First-principles data

AsCa4ClSSe (I-4m2), +1% strain applied along the [100] axis
functional: GGA-PBEsol
remark: without LO-TO splitting
top optical phonon: 227 cm⁻¹

Cl6SrTh (R-3)
functional: r²SCAN
remark: without LO-TO splitting
top optical phonon: 302 cm⁻¹

rock-salt silver(I) chloride (Fm-3m)
functional: GGA-PBEsol
remark: without LO-TO splitting
top optical phonon: 117 cm⁻¹
measured: highest zone-centre phonon 119 cm⁻¹ (25 K, far-infrared reflection)

CuIn2PSe2 (I-4m2), 4 GPa
functional: r²SCAN
remark: without LO-TO splitting
top optical phonon: 336 cm⁻¹

ZnO (zinc(II) oxide) (P63mc)
functional: HSE
remark: without LO-TO splitting
top optical phonon: 579 cm⁻¹

BaO6Sr2Zn3 (C2), 1.5 GPa
functional: r²SCAN
remark: without LO-TO splitting
top optical phonon: 656 cm⁻¹

ω-Nb (P6/mmm), +3% uniaxial strain along [1-100], other dimensions held
functional: EAM (force field)
remark: without LO-TO splitting
top optical phonon: 125 cm⁻¹

Cr6SiZn (P4/mmm)
functional: r²SCAN
remark: doubtful; without LO-TO splitting
top optical phonon: 347 cm⁻¹

AgGa3Sc2 (P3m1)
functional: MACE-MPA-0 (machine-learned potential)
remark: without LO-TO splitting
top optical phonon: 234 cm⁻¹

RbNa2H3 (Immm)
functional: r²SCAN
remark: without LO-TO splitting
top optical phonon: 909 cm⁻¹

GeMn2Se4 (Cmmm)
functional: HSE
remark: not the ground state; without LO-TO splitting
top optical phonon: 261 cm⁻¹

OP2Zr2 (C2/m), biaxial ε∥ = -2%, (100) plane
functional: r²SCAN
remark: without LO-TO splitting
top optical phonon: 599 cm⁻¹

Mg2GeO4 (Cmc21)
functional: MACE-MPA-0+D3(BJ) (machine-learned potential)
remark: without LO-TO splitting
top optical phonon: 706 cm⁻¹
measured: Mg2GeO4 (Fd-3m): highest zone-centre phonon 777 cm⁻¹ (powder, Raman)

CdCu2GeSe3Te (Cm), at the lattice parameters of MgCu2GeTeSe3
functional: GGA-PBEsol
remark: without LO-TO splitting
top optical phonon: 257 cm⁻¹

Al3AsIn3P5 (P3m1)
functional: r²SCAN
remark: without LO-TO splitting
top optical phonon: 450 cm⁻¹

BiGaIn2P2 (Cm)
functional: GGA-PBEsol
remark: without LO-TO splitting
top optical phonon: 336 cm⁻¹

CuPt2W (P4/mmm)
functional: r²SCAN
remark: without LO-TO splitting
top optical phonon: 215 cm⁻¹

Tl2SbBi (I-42d)
functional: DFT-LDA
remark: without LO-TO splitting
top optical phonon: 148 cm⁻¹

Ba2PbF6 (Immm)
functional: optB88-vdW
remark: without LO-TO splitting
top optical phonon: 322 cm⁻¹

Cd2MgSSe2 (P3m1)
functional: r²SCAN
remark: without LO-TO splitting
top optical phonon: 280 cm⁻¹

InGaPSb (Pmm2)
functional: HSE
remark: without LO-TO splitting
top optical phonon: 323 cm⁻¹

Al2BGa3P6 (Pmm2)
functional: GGA-PBEsol
remark: without LO-TO splitting
top optical phonon: 622 cm⁻¹

B2 RhSc (Pm-3m)
functional: PET-OMAD-S (machine-learned potential)
remark: without LO-TO splitting
top optical phonon: 197 cm⁻¹

Ge2LaMnPd (I-4m2), biaxial ε∥ = +1%, (110) plane
functional: GGA-PBEsol
remark: without LO-TO splitting
top optical phonon: 230 cm⁻¹

D022 tantalum trialuminide, (100) in-plane biaxial strain of -1.5%, no out-of-plane cell relaxation
functional: r²SCAN
remark: without LO-TO splitting
top optical phonon: 384 cm⁻¹

Be4KSb3 (P4/mmm)
functional: HSE
remark: without LO-TO splitting
top optical phonon: 494 cm⁻¹

HfRuZnZr (I4/mmm)
functional: HISS
remark: without LO-TO splitting
top optical phonon: 243 cm⁻¹

AsBiO6Sr (P312)
functional: DFT-LDA
remark: without LO-TO splitting
top optical phonon: 657 cm⁻¹

F6MoSr (I4/m), -1% strain applied along the [110] axis
functional: MACE-MPA-0 (machine-learned potential)
remark: without LO-TO splitting
top optical phonon: 591 cm⁻¹

Nb2Rh3W (P4/mmm)
functional: HSE
remark: without LO-TO splitting
top optical phonon: 225 cm⁻¹

Pt2Mo-type VNi2 (Immm)
functional: HISS
remark: without LO-TO splitting
top optical phonon: 296 cm⁻¹

In5GaSe3S3 (P3m1), +2.25% biaxial strain in the (0001) plane
functional: PET-OMAD-S+D3(BJ) (machine-learned potential)
remark: without LO-TO splitting
top optical phonon: 275 cm⁻¹